DFT results

At the rev-vdW-DF2 level, PbSnO3 in Fd-3m shows a volume of 15.3 Å³/atom. Experimentally, it has a volume of 15.39 Å³/atom (diffraction).